Calculations on SrMgSe2 in R-3m (+0.75% biaxial strain in the (0001) plane) with PET-OMat-S+D3(BJ) (machine-learned potential) yield a cell volume per atom of 24.9 Å3/atom. Calculations on cubic NaBaZrBiO6 in F-43m (under biaxial strain of +1% in the (001) plane) with DFT-PBEsol (remark: doubtful) yield an electron effective mass of 0.33 m₀. Calculations on cubic Tl3CeF6 (thallium cerium fluoride) in Fm-3m with hybrid DFT (HSE06) yield a magnetic moment per atom of 0.10 μ_B/atom. With SevenNet-0 (machine-learned potential), we obtain for α-cristobalite SiO2 in P41212 a min. optical phonon freq. at Γ (imag. as negative) of 31.02 1/cm. Calculations on tetragonal Mg3Na2P2S in P4/mmm with AM05 yield an average DOS within approximately ±0.2 eV of the Fermi level of 0.195 states/eV per atom. Calculations on monoclinic CaZn3O4 (calcium zinc oxide) in Pm with revPBE+D3(BJ) yield a computed minimum direct energy gap of 1.410 eV. Calculations on B2 CoFe (ε_[111] = +3%, uniaxial) with DFT-PBEsol yield a lattice parameter a of 2.815 Å, a crystallographic density D_x of 8.555 g/cm3, a mean nearest-neighbour (NN) spacing of 2.417 Å, a distance from iron to the closest atom in its first coordination shell of 2.417 Å, a longest center-to-vertex distance in the Fe coordination polyhedron of 2.497 Å and an avg. transverse strain ε_T of -0.688 %. Measurements on unstrained CoFe (CsCl type, Pm-3m) find a = 2.857 Å. Measurements on unstrained CoFe (wairauite, Pm-3m) find a density of 8.2 g/cm³. With vdW-DF-C09, we obtain for orthorhombic ordered Hf0.5Ti0.5Ge in Cmmm an average DOS within approximately ±0.2 eV of the Fermi level of 0.464 states/eV per atom. With DFT (LDA), we obtain for trigonal SrGaSnH (strontium gallium tin hydride) in P3m1 a formation energy per atom of -0.56 eV per atom. Calculations on MgZnCl4 in P-4m2 with PET-MAD-S 1.6+D3(BJ) (machine-learned potential) yield a min. optical phonon freq. at Γ (imag. as negative) of 48.43 1/cm. With DFT-PBEsol, we obtain for orthorhombic intermetallic FeCoPdNi in Pmmm (under +2.4% shear between [001] and [100]) a magnetic moment per atom of 1.38 μ_B/atom. Measurements on unstrained Fe0.25Co0.25Ni0.25Pd0.25 (alloy, Fm-3m) find a saturation moment per atom of 1.458 μB (50 K, isothermal magnetization curve). With DFT (LDA), we obtain for tetragonal intermetallic PtCd2Zn in P4/mmm (ε_[001] = -1%, uniaxial) (remark: doubtful) a strain energy E_s of 0.098 meV/atom.